First-principles data

NbGaSr2O6 in No. 87, start: r²SCAN; G0W0@r2SCAN; lowest direct E_g^QP (G0W0 from r2SCAN): 5.46 eV; energy difference between the lowest direct and fundamental quasiparticle gaps (G₀W₀, r²SCAN starting point): 0.00 eV [observed: band gap = 3.8 eV (powder, diffuse reflectance)]